First-principles data

r2SCAN gives HgAl2S4 [Fd-3m] a K$_0$ of 88 GPa. r2SCAN predicts that τ-Co$_{21}$Ta$_2$B$_6$ has a K$_0$ of 243 GPa. r2SCAN predicts that Li3Al2 [R-3m] has a K$_0$ of 39 GPa. r2SCAN predicts that Fe3Pt4Al [Pmmm] has a K$_0$ of 211 GPa. r2SCAN predicts that AlGaTi [I4$_1$/amd] has a K$_0$ of 117 GPa. r2SCAN+rVV10 gives HgCuTe$_2$ [I$\bar{4}$2d] a K$_0$ of 53 GPa. r2SCAN predicts that ScBiO$_4$ [P2/c] has a K$_0$ of 151 GPa. Experimentally, Sn4Pd (Ccce) has a bulk modulus of 89 GPa (powder). PBEsol gives Sn$_4$Pd [Ccce] a K$_0$ of 68 GPa. r2SCAN+rVV10 predicts that TeSe [P1] has a K$_0$ of 23 GPa. r2SCAN+U predicts that CoO$_2$ (cobalt dioxide) [C2/m] has a K$_0$ of 130 GPa. r2SCAN predicts that Au$_3$CaSi [P4/nmm] has a K$_0$ of 94 GPa. r2SCAN predicts that LiV2N3 [C2/m] has a K$_0$ of 236 GPa. r2SCAN predicts that Heusler AlTiNi$_2$ has a K$_0$ of 181 GPa. r2SCAN gives In$_5$AgS$_8$ [Pmma] (spin-restricted) a K$_0$ of 71 GPa. r2SCAN gives ordered ZnSe$_{0.2}$S$_{0.8}$ [I$\bar{4}$m2] a K$_0$ of 76 GPa. r2SCAN+rVV10 predicts that Bi$_3$LaS$_6$ [P2$_1$/m] has a K$_0$ of 53 GPa.